DFT results

| Crystal | Space group | Case | Theory | Remark | Result | expt. |
|---|---|---|---|---|---|---|
| KLa2Se3 | P-3m1 | - | r²SCAN+rVV10 | - | volume 30.4 Å³ per atom | - |
| HfTeSe (001) surface | P21/m | slab: large | BEEF-vdW, on RPBE's structures | - | adsorption energy of H by BEEF-vdW 1.08 eV | - |
| La6UO12 | R-3 | - | r²SCAN, quasi-harmonic to first order | - | mean linear thermal expansion at 300 K by r2SCAN 8.9 10⁻⁶/K; mean linear thermal expansion from 300 to 1000 K by r2SCAN 9.8 10⁻⁶/K; mean Grüneisen parameter at 300 K by r2SCAN 1.59; thermal pressure coefficient at 300 K by r2SCAN 3.33 MPa/K | - |
| LaSn5 | Immm | - | r²SCAN+rVV10 | - | volume 27.9 Å³ per atom | - |
| Dy2SbSe (010) surface | Pmmn | - | r2SCAN | - | adsorption energy of whole NH3 in r2SCAN -1.04 eV | - |
| SrBeS2 | I-42d | - | HSE06 | - | calculated least direct gap 3.64 eV; calculated band gap with spin-orbit coupling 3.64 eV; density 3.31 g/cm³; energy above competing phases 167 meV/atom | - |
| Ni6SiAs | P4/mmm | (112) surface | RPBE | - | adsorption energy of H by RPBE -0.702 eV; adsorption energy of CO by RPBE -1.68 eV; adsorption energy of H less that of CO by RPBE 0.98 eV | - |
| Au2CdSn (110) surface | Pm | - | r2SCAN | - | surface energy 0.55 J/m² | - |
| Cu3Al | Pmmn | dilute Ni solute | r2SCAN | - | heat of solution of Ni -0.40 eV; heat of solution of Ni at saturation 0.30 eV; change of volume by one atom of Ni -1.7 Å³; binding energy of Ni with a vacancy -0.01 eV | - |
| HfTi3N2 (120) surface | Amm2 | - | r2SCAN | - | surface energy 2.37 J/m² | - |
| ErPd2Ge (101) surface | Pnma | - | r2SCAN | - | surface energy 1.36 J/m² | - |
| zircon-type thorium germanate | - | - | HSE06 | - | calculated least direct gap 5.99 eV | - |
| YZr2N3 | I4/mmm | - | r²SCAN+rVV10 | - | net moment 0.00 μB per atom | - |
| Zn8Be7AuS16 | P1 | - | r2SCAN | - | density 3.86 g/cm³; energy above competing phases 81 meV/atom; cohesive energy 3.72 eV/atom | - |
| Mg2CdTeSe2 | Cmc21 | - | r2SCAN | - | volume 29.1 Å³ per atom | - |
| Ag3Zn4F12 | Im-3 | - | r²SCAN+rVV10 | the magnetic order is undecided | largest atomic moment 0.23 μB; magnetisation 0.05 T; size of the spin polarisation at Fermi level 100 %; lead of parallel spins over the best other order 0.0 meV per magnetic atom | - |
| Cu10Hg3Zn2Sn5S20 | C2 | - | HSE06 | - | calculated band gap with spin-orbit coupling 0.97 eV; density 5.14 g/cm³; energy above competing phases 2 meV/atom | - |
| CsCl-type YZn | - | - | r2SCAN | - | net moment 0.00 μB per atom | - |
| Li2GeO3 | Cmc21 | - | HSE06 | - | calculated band gap 5.70 eV | optical gap 6.0 eV |
| Li2HgSiO4 | I-42m | - | the study of doping limits (r²SCAN, against HSE06's band edges) | - | n-type doping limit below the conduction-band bottom 0.57 eV; p-type doping limit above the valence-band top 0.69 eV | - |
| Mg2Sn3O8 | P63mc | - | HSE06 with spin-orbit coupling where it matters, at 300 K | - | density-of-states mass of the electrons in HSE06 0.31 mₑ | - |
| Cu2CdGeTe2S2 | C2 | - | r2SCAN | - | density 5.50 g/cm³; energy above competing phases 42 meV/atom; cohesive energy 3.24 eV/atom | - |
| NaGdTiO4 | Pbcm | - | r2SCAN | - | bulk modulus 118 GPa | - |
| Mn3FeGe2 | Ibam | - | r²SCAN+rVV10 | - | largest atomic moment 3.68 μB; magnetisation 0.00 T; size of the spin polarisation at Fermi level 0.00 %; lead of parallel spins over the best other order -7 meV per magnetic atom | - |